Calculated properties

[r²SCAN+rVV10] Bi4Sb3Te [Pm]: ΔEf = 0.0 eV/atom
[DFT (r2SCAN)] Sr8CuNiFe2Ge4O24 [P4mm]: ΔEf = -2.2 eV/atom
[DFT (r2SCAN)] Ce3Pd2O8 [I4/mmm, tetragonal]: ΔEf = -2.7 eV/atom
[DFT (r2SCAN)] brownmillerite dicalcium ferrite: ΔEf = -2.4 eV/atom; vs measured: formation enthalpy -511.3 kcal/mol (298 K)
[DFT (r2SCAN)] LiBiSe2 [R-3m, rhombohedral]: ΔEf = -0.8 eV/atom
[HSE06+D3] ordered Mg0.75Cd0.25Te [Pmn2_1, orthorhombic]: ΔEf = -0.8 eV/atom
[DFT (r2SCAN)] YNiSn3 [Cmmm, orthorhombic]: ΔEf = -0.5 eV/atom
[r²SCAN+rVV10] CdIn39Bi39O [Pm, monoclinic]: ΔEf = 0.0 eV/atom
[DFT (r2SCAN)] SrMg2B30C6N24 [P-3, trigonal]: ΔEf = -1.0 eV/atom
[DFT (r2SCAN)] Na4UO5 [I4/m, tetragonal]: ΔEf = -2.5 eV/atom; vs measured: formation enthalpy -2456.6 kJ/mol, or -2.5461 eV/atom (298.15 K, weighted average, selected value, solution calorimetry)
[r²SCAN+U+rVV10] MoSi2O7 [P2/c, monoclinic]: ΔEf = -2.4 eV/atom
[HSEsol] TlMg11Se8S4 [P1]: ΔEf = -1.3 eV/atom
[hybrid DFT (HSE06)] ordered Mg1.5Hg0.5OF2 [Cmcm, orthorhombic]: ΔEf = -2.8 eV/atom
[hybrid DFT (HSE06)] Ca3Ga4O9 [Cmm2, orthorhombic]: ΔEf = -2.4 eV/atom
[DFT (r2SCAN)] FeNiAs [Pm]: ΔEf = -0.1 eV/atom
[DFT (r2SCAN)] Zr2Ti3N6 [P-1, triclinic]: ΔEf = -1.7 eV/atom
[DFT (r2SCAN)] PrMgPt [P-62m, hexagonal]: ΔEf = -0.9 eV/atom
[DFT (r2SCAN)] Mg3Co2 [P4_132, cubic]: ΔEf = 0.1 eV/atom
[HSE06+D3] CaCd3(OH)S3Cl [Pmc21]: ΔEf = -1.3 eV/atom
[r²SCAN+rVV10] CrTeO6 [P2_1, monoclinic], nonmagnetic calculation: ΔEf = -1.3 eV/atom
[DFT (LDA)] TaGe2 [Pnma]: ΔEf = -0.2 eV/atom
[DFT (r2SCAN)] PdPt4Au [C2/m, monoclinic]: ΔEf = 0.0 eV/atom
[r²SCAN+rVV10] Tl2TiO5 [Pnma, orthorhombic]: ΔEf = -1.8 eV/atom
[DFT (r2SCAN)] RuIr4 [I4/m, tetragonal]: ΔEf = 0.0 eV/atom
[r²SCAN+U] cavoite (CaV3O7): ΔEf = -2.7 eV/atom
[hybrid DFT (HSE06)] ScAl3C3 [P6_3/mmc, hexagonal]: ΔEf = -0.5 eV/atom
[DFT (r2SCAN)] TiV5W3Ag [P4/nmm, tetragonal]: ΔEf = 0.0 eV/atom
[r²SCAN+U] Y2Cu2O5 [Pm, monoclinic]: ΔEf = -2.5 eV/atom; vs measured: Y2Cu2O5 (Pna21): formation enthalpy -2210 kJ/mol (powder, 298.15 K)
[DFT (r2SCAN)] HfPdAu [P4/nmm, tetragonal]: ΔEf = -0.8 eV/atom
[DFT (r2SCAN)] bismuth tantalate [C2/c, monoclinic]: ΔEf = -2.4 eV/atom
[DFT (r2SCAN)] SmNi4Sb2 [I4/mcm, tetragonal]: ΔEf = -0.4 eV/atom
[revTPSS] KTa8C8 [I4/mmm, tetragonal]: ΔEf = -0.6 eV/atom